Computed values

r²SCAN+U gives WMoO6 (P-1) an E<sub>f</sub> of -2.0 eV per atom.
r²SCAN+U gives RbCuO (I4/mmm) a mass density of 4.20 g/cm^3 and a signed distance to the hull of all other phases (positive above) of -57 meV/atom.
DFT-r2SCAN gives CsMg<sub>6</sub>Al<sub>5</sub>Te<sub>14</sub> (P1) a mass density of 4.08 g/cm^3 and a signed distance to the hull of all other phases (positive above) of -6 meV/atom.
DFT-r2SCAN predicts that HfSiO<sub>4</sub> (I4<sub>1</sub>/amd) has a maximum zone-center phonon frequency without the nonanalytic correction of 1026 cm⁻¹, a phonon frequency ω of the strongest Raman-active mode with 120 < ω < 400 cm⁻¹ of 344 cm⁻¹, a scattering efficiency S of the strongest band at Raman shifts from 120 to 400 cm⁻¹ of 56.5 10⁻⁹ per cm and steradian, a fraction of the full spectrum's integrated Raman intensity due to the strongest line from 120 to 400 cm⁻¹ of 27 % and a total Raman scattering efficiency in the 120–400 cm⁻¹ range (excluding LO modes) of 84.0 10⁻⁹ per cm and steradian. As measured, HfSiO4 (I41/amd) has a highest zone-centre phonon of 1018 cm⁻¹ (Raman spectroscopy).
isotropic Eliashberg theory in r²SCAN gives Ba3Al2Ge4 (P31m) a T<sub>c</sub> (isotropic Migdal–Eliashberg) of 7.2 K.
DFT-HSE06 predicts that La<sub>2</sub>Ti<sub>4</sub>O<sub>11</sub> (P2<sub>1</sub>) has a calculated energy band gap of 3.9 eV.
G0W0 from PBEsol gives Fe<sub>2</sub>CoRh (P4/mmm) an electron lifetime at 2 eV (G0W0 on PBEsol) of 2.2 fs, an electron IMFP at 2 eV from PBEsol-based G0W0 of 1.5 nm, an electron IMFP at 5 eV from PBEsol-based G0W0 of 1.2 nm, a G0W0/PBEsol hot-hole lifetime at 2 eV of 5.0 fs, a hot-hole inelastic scattering length at 2 eV by G0W0 starting from PBEsol of 0.8 nm and a majority/minority spin ratio of the hot-electron mean free path at 2 eV from one-shot GW on top of PBEsol of 18.4.
DFT-r2SCAN predicts that Y<sub>2</sub>ZnS (Cmcm) has a mass density of 5.11 g/cm^3, a signed distance to the hull of all other phases (positive above) of -5 meV/atom, a cohesive energy of the solid of 4.51 eV per atom and a DOS at the Fermi level of 0.58 per eV per atom.